Simulation summary

Calculations on TiCuInAl (P4mm) with DFT (PBE) yield an atomic volume of 16.5 Å³/atom.
Calculations on Pb₃Ge₃WO₁₂ (R3) ((0001) plane strained biaxially by -2%) with DFT (PBEsol) yield an atomic volume of 16.7 Å³/atom.
With DFT (PBE), we obtain for Nb2W3C2N3 (P-6m2) (-1% biaxial strain in the (0001) plane) an atomic volume of 10.6 Å³/atom.
With DFT-LDA, we obtain for CuAu-ordered Ga2SbAs (P-4m2) (-1.6% biaxial strain in the (110) plane) an atomic volume of 24.7 Å³/atom.
Calculations on Y₃Ni₁₃B₂ (P6/mmm) ((0001) plane strained biaxially by +1%) with CHGNet 0.3.0 (machine-learned potential) yield an atomic volume of 12.9 Å³/atom.
With DFT (PBEsol), we obtain for Al4SbAs3 (P-43m) (+0.75% biaxial strain in the (001) plane) an atomic volume of 24.6 Å³/atom.
With MACE-MPA-0 (machine-learned potential), we obtain for In₃Te₂S (I4/mmm) (under an applied pressure of 6 GPa) an atomic volume of 25.6 Å³/atom.
With GFN1-xTB (tight binding), we obtain for 3R-molybdenum disulfide (remark: doubtful: it relaxed to a cell whose proportions differ from the given one's by over 8%) an atomic volume of 17.8 Å³/atom. As measured, it has a volume of 17.73 Å³/atom (diffraction).
With PBE+D3(BJ), we obtain for WSSe (Cm) ((100) plane strained biaxially by -0.8%) an atomic volume of 18.4 Å³/atom.
Calculations on Al₅InN₄As₂ (Cm) with DFT-LDA yield an atomic volume of 14.3 Å³/atom.
With rigid-ion Morse (force field), we obtain for SrSc₂ZrO₆ (I4̄2m) an atomic volume of 12.7 Å³/atom.
With DFT (PBEsol), we obtain for NbCd (Pmma) ((001) plane strained biaxially by +0.5%) an atomic volume of 18.6 Å³/atom.
With DFT (PBE), we obtain for Co2WCrO8 (P2) an atomic volume of 9.6 Å³/atom.
With rVV10, we obtain for WMoTe₄ (P2₁/m) ((001) plane strained biaxially by +2.4%) an atomic volume of 27.4 Å³/atom.
Calculations on Hg₂Ga₂Se₃Te (P3m1) with DFT-LDA yield an atomic volume of 24.6 Å³/atom.
With LAK, we obtain for SnSi₃C₄ (P3m1) ((0001) plane strained biaxially by -1.5%) an atomic volume of 11.6 Å³/atom.
Calculations on Ca₂SbF (R3̄m) with PET-MAD-S 1.6 (machine-learned potential) yield an atomic volume of 24.9 Å³/atom.
With r2SCAN+D3(BJ), we obtain for cubic perovskite cesium tin bromide an atomic volume of 39.0 Å³/atom.
Calculations on Ti₆AlSiC₄ (P6̄m2) with DFT (PBEsol) yield an atomic volume of 12.1 Å³/atom.
Calculations on h-scandium nitride with PET-MAD-S 1.6 (machine-learned potential) yield an atomic volume of 13.3 Å³/atom. Measurements on ScN (Fm-3m) find a volume of 10.94 Å³/atom (diffraction).
Calculations on Pb₄Mg₄S₇Se (Cm) ((100) plane strained biaxially by +0.5%) with CHGNet 0.3.0 (machine-learned potential) (remark: doubtful: it relaxed to a cell whose proportions differ from the given one's by over 8%) yield an atomic volume of 28.0 Å³/atom.
Calculations on PtCo₂Ni (P3m1) (uniaxially strained by -1.6% along [11̄00]) with DFT (PBEsol) yield an atomic volume of 11.8 Å³/atom.
With DFT (PBEsol), we obtain for RuIr₂TaO₈ (Cmm2) an atomic volume of 10.9 Å³/atom.
Calculations on NiAs-type vanadium monosulfide with r2SCAN meta-GGA yield an atomic volume of 13.3 Å³/atom. As measured, it has a volume of 14.21 Å³/atom (diffraction).